Simulation summary

DFT-r2SCAN gives BaNaBO$_{3}$ (C2/m, No. 12) a volume of 13 Å³/atom. In the lab, it shows a volume of 13.51 Å³/atom (diffraction).
DFT-r2SCAN gives h-yttrium indate a volume of 14 Å³/atom. Experimentally, YInO3 (P63cm) has a volume of 13.86 Å³/atom (diffraction).
r2SCAN+rVV10 predicts that SnSrLi$_{2}$Se$_{4}$ (I$\bar{4}$2m, No. 121) has a volume of 25 Å³/atom.
DFT-r2SCAN predicts that W (Im-3m) has a volume of 16 Å³/atom. Experimentally, it has a volume of 15.85 Å³/atom (diffraction).